GeRuSe4 (Cmmm) by rSCAN => density of states within about 0.2 eV of the Fermi energy 0.749 states/eV per atom
wolframite-type TaScO4 by PBE => computed minimum direct energy gap 4.087 eV
Ni2GeSi (P21) by PET-OMat-S (machine-learned potential) (remark: without LO-TO splitting) => ω_max(Γ) 356 cm^-1
CdCl2 (R-3m) by LDA+SOC (remark: doubtful) => hole conductivity effective mass (directional harmonic mean) 1.243 m_0
HgMnSe2 (Cm), +3% [001] uniaxial strain by PBE (remark: doubtful: the gap is so narrow that the bands may be crossed or inverted) => computed energy band gap 0.05 eV
InSbNAs (P3m1) by r²SCAN+rVV10 => atomic volume 22.4 A^3/atom
MoSeS (C2/m) by rVV10 => hole conductivity effective mass (directional harmonic mean) 0.876 m_0
ZnHgSe2 (P3m1), -1.6% (10-10) biaxial strain by TPSS => energy relative to the unstrained structure 4.420 meV/atom, average in-plane stress (σxx + σyy)/2 (tensile > 0) -1.226 GPa
SnPb2GeS6 (Amm2) by PBEsol (remark: doubtful) => hole conductivity effective mass (directional harmonic mean) 0.887 m_0
InGaO3 (R3c), +1.6% uniaxial strain along [11-20] by PBEsol => cell parameter a 5.257 angstrom, lattice parameter c 13.75 angstrom, density ρ 6.965 g/cm³, mean nearest-neighbour distance 1.980 angstrom, shortest Ga–neighbor distance in the first coordination shell 1.941 angstrom, longest Ga–neighbour distance in the first coordination sphere 2.127 angstrom
tetragonal TiBaO3 by PET-MAD-S 1.6 (machine-learned potential) => atomic volume 12.9 A^3/atom; vs lab value: volume = 12.81 Å³/atom (298 K, diffraction)
InAuSb2 (P3m1) by PBEsol (remark: without LO-TO splitting) => ω_max(Γ) 170 cm^-1